Calculated properties

Q: What does PBEsol give for InGaPAs (#160) (-4.5% biaxial strain in the (0001) plane)?
A: The volume per atom is 22.5 Å3/atom.

As measured, unstrained NiP2 (C2/c) has a volume of 14.50 Å³/atom (diffraction).
Task: estimate the GAM result for monoclinic NiP2 (#15) (-1.5% biaxial strain in the (010) plane).
Answer: volume per atom 14.5 Å3/atom

Task: estimate the HSE06 result for Al2In2AsBi3 (#25).
Answer: volume per atom 32.4 Å3/atom

When BaTiO3 (R3m) is measured, the volume is 12.85 Å³/atom (diffraction).
Q: What does r²SCAN give for rhombohedral BaTiO3 (R3m)?
A: The volume per atom is 13.0 Å3/atom.

Task: estimate the r²SCAN+rVV10 result for intermetallic VOsPt2 (#123).
Answer: volume per atom 14.2 Å3/atom

Q: What does HSE06 give for Ge7Si (#8)?
A: The volume per atom is 22.6 Å3/atom.

Q: What does LDA give for cesium potassium sodium antimonide (CsKNaSb) (#164) (-4.5% uniaxial strain along [11-20])?
A: The volume per atom is 36.9 Å3/atom.

Q: What does MACE-MPA-0 (machine-learned potential) give for intermetallic Zr3Nb3Ir2 (#155)?
A: The volume per atom is 18.6 Å3/atom.

Task: estimate the PBEsol result for strontium ruthenium rhodium germanide (Sr2RuRhGe2) (#115).
Answer: volume per atom 22.5 Å3/atom

Q: What does SevenNet-l3i5+D3(BJ) (machine-learned potential) give for Mg2ZnN2 (I4/mmm) (-3.6% biaxial strain in the (100) plane)?
A: The volume per atom is 11.2 Å3/atom.

When unstrained LaNbO4 (C2/c) is measured, the volume is 13.85 Å³/atom (diffraction).
Task: estimate the PBEsol result for fergusonite LaNbO4 (#15) (-2% biaxial strain in the (010) plane).
Answer: volume per atom 13.3 Å3/atom

Task: estimate the r²SCAN result for Lu2Sn (P63/mmc).
Answer: volume per atom 25.4 Å3/atom

Q: What does rev-vdW-DF2 give for Ba4BiTeSBr (I-4m2)?
A: The volume per atom is 41.1 Å3/atom.

In experiments on unstrained Cu2CdSnSe4 (I-42m), the volume is 24.26 Å³/atom (diffraction).
Q: What does HSEsol give for stannite Cu2CdSnSe4 (I-42m) (+1.5% uniaxial strain along [001])?
A: The volume per atom is 24.0 Å3/atom.

Task: estimate the HSE06 result for rubidium potassium rhenium oxide (RbK2ReO4) (#82) (+0.8% biaxial strain in the (001) plane).
Answer: volume per atom 20.0 Å3/atom

In experiments on LaAgOS (P4/nmm), the volume is 18.74 Å³/atom (diffraction).
Q: What does MS0 give for LaAgOS (#67)?
A: The volume per atom is 19.7 Å3/atom.

Q: What does PBEsol give for AlB2N3 (#156)?
A: The volume per atom is 7.4 Å3/atom.

As measured, unstrained SiC (P3m1) has a volume of 10.34 Å³/atom (diffraction).
Q: What does Tersoff (force field) give for 33R-SiC (+0.5% biaxial strain in the (11-20) plane)?
A: The volume per atom is 9.9 Å3/atom.

Task: estimate the vdW-DF3-opt1 result for intermetallic Nb6AlBi (#200).
Answer: volume per atom 18.1 Å3/atom

Q: What does PBEsol give for barium platinum arsenide (BaPt2As) (#122)?
A: The volume per atom is 27.0 Å3/atom.

Task: estimate the HSE06 result for CaRuO4 (I41/a) (+1% biaxial strain in the (001) plane).
Answer: volume per atom 13.2 Å3/atom

Task: estimate the r²SCAN result for hafnium zirconium oxide (Hf3ZrO8) (#215).
Answer: volume per atom 10.9 Å3/atom

Q: What does r²SCAN give for intermetallic FeGa2 (#70)?
A: The volume per atom is 12.8 Å3/atom.

Q: What does HSE12 give for HgIn2Te3Se (#8)?
A: The volume per atom is 34.4 Å3/atom.